r²SCAN run on Ba2La2Cu2ZnSiO10 [Cc] finished: crystallographic density D_x = 6.25 g/cm^3, cohesive energy (E_coh) = 5.57 eV atom⁻¹
r2SCAN+U run on Ag3Fe2O5 [P-1] finished: E_form = -0.95 eV atom⁻¹
r2SCAN+U run on caesium superoxide [Immm] finished: mean atomic volume = 23.5 Å3/atom [observed: CsO2 (I4/mmm): volume = 24.55 Å³/atom (diffraction)]
r²SCAN run on NiHg2 [P4/mmm] finished: E_form = 0.07 eV atom⁻¹